{"formula": "GeSi₂N₄", "sg": "Pm", "case": "at 4.5 GPa", "xc": "GFN1-xTB (tight binding)", "me* [m₀]": 0.91}
{"formula": "Al₂InSb₃", "sg": "P3m1", "case": "+1.5% uniaxial strain along [1-100]", "xc": "DFT-PBEsol", "lowest q = 0 optical phonon frequency ν_opt (minus sign if imaginary) [1/cm]": 33.16}
{"formula": "Eu2Sc2Ni7Ge2", "sg": "Pbam", "xc": "PBE+U", "magnetic moment per atom [μB/atom]": 1.09}
{"formula": "ScB₃O₆", "sg": "C2", "xc": "GW (G0W0@PBE)", "computed minimum direct band gap [eV]": 7.891}
{"formula": "trirutile WCr₂O₆", "xc": "PBE+U", "largest local magnetic moment (spin contribution) [μ_B]": 2.940, "lab value": "ordered moment 2.14 μB (for Cr, 4.2 K)"}
{"formula": "lithium aluminum oxide (LiAlO₂)", "sg": "I4/mmm", "case": "at 8 GPa", "xc": "r2SCAN+D3(BJ)", "V/N [Å3/atom]": 9.8, "lab value": "LiAlO2 (P41212) at ambient pressure: volume 10.43 Å³/atom (345 K, diffraction)"}
{"formula": "ordered Mg₀.₅Cd₀.₅C₆", "sg": "P6/mmm", "case": "at 15 GPa", "xc": "DFT-PBEsol", "computed Eg [eV]": 0.00}
{"formula": "LaLiSb₂O₇", "sg": "I4̄m2", "xc": "MACE-MPA-0 (machine-learned potential)", "formation energy from the elements [eV per atom]": -2.06}
{"formula": "ScBN₂", "sg": "P4/mmm", "xc": "DFT-PBEsol", "formation energy from the elements [eV per atom]": -0.06}
{"formula": "FeY₂NaO₆", "sg": "R3̄", "case": "+3% uniaxial strain along [0001], other dimensions held", "xc": "DFT-r2SCAN", "average distance from each atom to its closest neighbor [Å]": 1.971, "min. O–1NN distance [Å]": 1.857, "largest O–ligand distance in the first coordination shell [Å]": 1.857}
{"formula": "TiVMoN3", "sg": "P3m1", "case": "at 6 GPa", "xc": "DFT-PBEsol", "lattice parameter a [Å]": 2.903, "cell length c [Å]": 7.431, "ρ [g cm⁻³]": 7.252, "average distance from each atom to its closest neighbor [Å]": 2.059, "min. V–1NN distance [Å]": 2.004, "largest V–ligand distance in the first coordination shell [Å]": 2.078}
{"formula": "GeSi₃C₃Sn", "sg": "Cm", "case": "-0.5% biaxial strain in the (100) plane", "xc": "PBE+D3(BJ)", "density of states within about 0.2 eV of the Fermi energy [states/eV per atom]": 0.101}
{"formula": "InAu", "sg": "Pm3̄m", "xc": "DFT-PBEsol", "ρ [g cm⁻³]": 12.91, "average distance from each atom to its closest neighbor [Å]": 2.964, "lattice parameter a [Å]": 3.423, "shortest Au–X distance (X any atom) [Å]": 2.964}
{"formula": "WZrLi₂O₆", "sg": "R3", "xc": "PET-MAD-S 1.6 (machine-learned potential)", "remark": "without LO-TO splitting", "highest Γ-point phonon frequency [1/cm]": 889}
{"formula": "PtCoFe₂", "sg": "Amm2", "xc": "DFT (LDA)", "density of states within about 0.4 eV of the Fermi energy [states/eV per atom]": 1.192, "spin polarization around the Fermi energy [%]": -32.94, "largest local magnetic moment (spin contribution) [μ_B]": 2.639}
{"formula": "In2Sn", "sg": "Fm-3m", "case": "on the lattice of Mg2Sn", "xc": "optB86b-vdW", "Fermi-surface average of vF [10⁵ m/s]": 9.779}
{"formula": "ZrHf₂Se₆", "sg": "P3̄m1", "case": "-1.2% biaxial strain in the (0001) plane", "xc": "PBE0", "computed minimum direct band gap [eV]": 2.438}
{"formula": "spinel cobalt chromite", "case": "-1.6% biaxial strain in the (001) plane", "xc": "DFT-PBEsol", "ρ [g cm⁻³]": 5.334, "average distance from each atom to its closest neighbor [Å]": 1.956, "min. Co–1NN distance [Å]": 1.948, "largest Co–ligand distance in the first coordination shell [Å]": 1.948, "out-of-plane strain normal to (001) [%]": 1.901, "lab value": "unstrained CoCr2O4 (cubic, Fd-3m): density 5.14 g/cm³"}
{"formula": "Ni₂FeMn", "sg": "Pmmm", "xc": "DFT-PBE", "remark": "doubtful: it includes the strain energy of another functional's geometry", "formation energy from the elements [eV per atom]": -0.04}
{"formula": "InBGaAl2P5", "sg": "R3m", "xc": "GFN1-xTB (tight binding)", "lowest q = 0 optical phonon frequency ν_opt (minus sign if imaginary) [1/cm]": 43.06}
{"formula": "fcc copper", "case": "-0.8% uniaxial strain along [110]", "xc": "DFT-r2SCAN", "V/N [Å3/atom]": 11.5, "lab value": "unstrained Cu (Fm-3m): volume 11.58 Å³/atom (diffraction)"}
{"formula": "beta-quartz silicon dioxide", "case": "+3% biaxial strain in the (0001) plane", "xc": "PET-OMat-S (machine-learned potential)", "total energy per atom referenced to zero strain [meV/atom]": 11.40, "average in-plane stress (tensile positive) [GPa]": 4.250}
{"formula": "Sn4SiGe3", "sg": "Cm", "case": "+1.5% biaxial strain in the (001) plane", "xc": "DFT-PBEsol", "density of states within about 0.2 eV of the Fermi energy [states/eV per atom]": 0.115, "total energy per atom referenced to zero strain [meV/atom]": 3.543, "average in-plane stress (tensile positive) [GPa]": 1.414}
{"formula": "SnBi₂PbO₆", "sg": "R3", "case": "+2% biaxial strain in the (10-10) plane, other dimensions held", "xc": "DFT (LDA)", "hole effective mass (harmonic mean over directions) [m₀]": 1.349, "average in-plane stress (tensile positive) [GPa]": 3.254}
{"formula": "NiCoNbSi₂", "sg": "I4̄m2", "case": "on the lattice of HfCoNiSi2", "xc": "DFT-PBEsol", "average distance from each atom to its closest neighbor [Å]": 2.355, "average distance from the Nb site to its 16 nearest neighbors [Å]": 2.942}
{"formula": "NiPt₃Si₄", "sg": "Pmc2₁", "case": "+1.5% biaxial strain in the (001) plane", "xc": "DFT-PBE", "largest Ni–ligand distance in the first coordination shell [Å]": 2.959, "out-of-plane strain normal to (001) [%]": -1.526}
{"formula": "pyrite iridium dioxide", "case": "+2% biaxial strain in the (111) plane", "xc": "DFT-PBEsol", "lowest q = 0 optical phonon frequency ν_opt (minus sign if imaginary) [1/cm]": 181.9}
{"formula": "Al₂Ga₂B₃As₇", "sg": "I4̄m2", "case": "+2.4% uniaxial strain along [100], other dimensions held", "xc": "DFT (LDA)", "computed Eg [eV]": 0.49}
{"formula": "MnZr₃Hf₄", "sg": "Pmm2", "xc": "DFT-PBE", "formation energy from the elements [eV per atom]": 0.08}
{"formula": "W₅TaN₆", "sg": "P6̄m2", "xc": "DFT-PBE", "computed Eg [eV]": 0.00}
{"formula": "ZrGeSi₂O₈", "sg": "C2/m", "case": "+2.4% biaxial strain in the (001) plane, other dimensions held", "xc": "DFT-PBE", "me* [m₀]": 0.40}
{"formula": "Zn₂CdS₂Se", "sg": "I4̄m2", "case": "-1% uniaxial strain along [100]", "xc": "DFT-HSE06", "computed minimum direct band gap [eV]": 2.460}